| formula | symmetry | case | theory | result | experimental value |
|---|---|---|---|---|---|
| AuCu3-type Sn3Gd (111) | - | - | DFT-r2SCAN | non-dissociative H2O adsorption energy with the r2SCAN functional -0.79 eV | - |
| TiHf5N5 (201) | C2/m, no. 12 | - | DFT-r2SCAN | surface energy 2.03 J/m^2 | - |
| ScBiO4 | I41md, no. 109 | - | r²SCAN+rVV10 | magnetic moment 0.00 Bohr magnetons per atom | - |
| BaBePO4F | Cc, no. 9 | - | r²SCAN's harmonic phonons | ΔE_g(ZPR) at fixed lattice constants with r²SCAN phonons -915 meV; band gap renormalization at 300 K (fixed lattice, r2SCAN phonons) -1242 meV | - |
| GaAsO4 | C2221, no. 20 | - | r²SCAN+rVV10 | formation enthalpy -1.67 eV per atom | GaAsO4 (P3121): formation enthalpy -240.6 kcal/mol, or -1.739 eV/atom (298 K) |
| ilmenite-type MnZnO3 | - | - | DFT-HSE06 | maximum local magnetic moment 2.62 μB; spontaneous magnetization 0.72 T | - |
| AlMn4V3 | Pmmm, no. 47 | - | DFT-r2SCAN | elongation of the equilibrium crystal shape 1.05; ECS flatness 1.01; mean specific surface energy of the Wulff polyhedron 2.102 J/m^2; E_f of a 5 nm nanoparticle -0.063 eV per atom; Wulff shape sphericity Ψ 0.95 | - |
| NiPt7 | Fm-3m | (111) surface | DFT-r2SCAN | surface energy 1.69 J/m^2 | - |
| GdGaF6 | R-3 | - | an estimate of Ce³⁺'s light (r²SCAN+U ΔSCF and a learned potential's force constants) | estimated Stokes shift for trivalent cerium 0.14 eV; est. emission FWHM per band (Ce³⁺ doublet, 300 K) 152 meV | - |
| Bi3Te4 | R-3m, no. 166 | - | r²SCAN+rVV10 | elongation of the equilibrium crystal shape 1; ECS flatness 2.09; proportion of the equilibrium particle surface occupied by the dominant facet type 38 %; mean specific surface energy of the Wulff polyhedron 0.28 J/m^2; E_f of a 5 nm nanoparticle -0.104 eV per atom; Wulff shape sphericity Ψ 0.86 | - |
| CaZrGe2O7 | C2/c | - | DFT-r2SCAN | magnetic moment 0.00 Bohr magnetons per atom | - |
| Ti6Ba2O13 | C2/m, no. 12 | - | r²SCAN+U | maximum local magnetic moment 0.48 μB; spontaneous magnetization 0.00 T; energy gain of the FM state over the most stable alternative spin configuration -62 meV per magnetic atom | - |
| calcite-type TiBO3 | - | - | DFT-r2SCAN | atomic volume 9.4 Å³ per atom | volume 9.42 Å³/atom (diffraction) |
| NbBi3O7 | C2221, no. 20 | start: r²SCAN | G₀W₀@r²SCAN | lowest direct r2SCAN+G0W0 bandgap 3.28 eV; minimum direct gap minus fundamental gap from G0W0 on top of r2SCAN 0.07 eV | - |
| Gd2CaTe4 | C2/m, no. 12 | - | r²SCAN+rVV10 | K_0 31 GPa | - |
| orthorhombic Bi2SiO5 | Cmc21, no. 36 | - | DFT-r2SCAN | electronic dielectric permittivity ε_el (r2SCAN meta-GGA) 4.55 | - |